According to DFT-r2SCAN, W5Si2 (space group I4/mmm) has a volume of 14.9 Å³/atom.
At the DFT-r2SCAN level, IrAu2O3 (space group P6/mmm) shows a volume of 15.0 Å³/atom.
At the r2SCAN+rVV10 level, CoFe3B2 (space group Fmm2) shows a volume of 8.9 Å³/atom.
According to DFT-r2SCAN, FeTiGe (space group Pnma) has a volume of 14.3 Å³/atom.
At the DFT-r2SCAN level, SrSb2Te4 (space group R-3m) shows a volume of 35.5 Å³/atom.
At the r2SCAN+rVV10 level, SnGeO4 (space group P2/c) shows a volume of 10.5 Å³/atom.
At the DFT-r2SCAN level, SiO2 (space group Pnma) shows a volume of 11.6 Å³/atom. Experimentally, SiO2 (P3221) has a volume of 12.58 Å³/atom (298 K, diffraction).
At the DFT-r2SCAN level, Ba2SnMo2N4 (space group Pmc21) shows a volume of 19.6 Å³/atom.
According to r2SCAN+rVV10, RuCu2Te3 (space group Pm) has a volume of 20.9 Å³/atom.
At the r2SCAN+rVV10 level, Sn2GeO4 (space group P2/c) shows a volume of 15.0 Å³/atom.
At the DFT-r2SCAN level, Be3RuCo2 (space group C2/m) shows a volume of 9.6 Å³/atom.
According to DFT-r2SCAN, MnTiP (space group Pnma) has a volume of 12.9 Å³/atom.
According to r2SCAN+rVV10, CuAg2PO4 (space group P21/m) has a volume of 12.5 Å³/atom.
According to DFT-r2SCAN, CuAgY2O4 (space group C2/m) has a volume of 15.9 Å³/atom.
According to DFT-r2SCAN, AgTaBa (space group P-3m1) has a volume of 33.5 Å³/atom.
According to DFT-r2SCAN, Zr2Ir3Pt3 (space group P63/mmc) has a volume of 15.8 Å³/atom.
According to DFT-r2SCAN, Cu4ZrO4 (space group R-3m) has a volume of 11.7 Å³/atom.
According to r2SCAN+U, NaMnO2 (space group P21/c) has a volume of 10.6 Å³/atom. When NaMnO2 (C2/m) is measured, the volume is 10.70 Å³/atom (diffraction).
According to r2SCAN+rVV10, Pb2S (space group P4/nmm) has a volume of 27.8 Å³/atom.
At the r2SCAN0 level, CsPO3 (space group P-421c) shows a volume of 18.4 Å³/atom.
At the DFT-r2SCAN level, Sn3CoFe2Zr3 (space group P-62m) shows a volume of 17.9 Å³/atom.
According to DFT-r2SCAN, Mn2La3PN4 (space group P4/mmm) has a volume of 15.8 Å³/atom.
According to DFT-r2SCAN, GdO2 (space group C2/m) has a volume of 13.4 Å³/atom.
According to DFT-r2SCAN, In2TiC (space group P3m1) has a volume of 18.3 Å³/atom.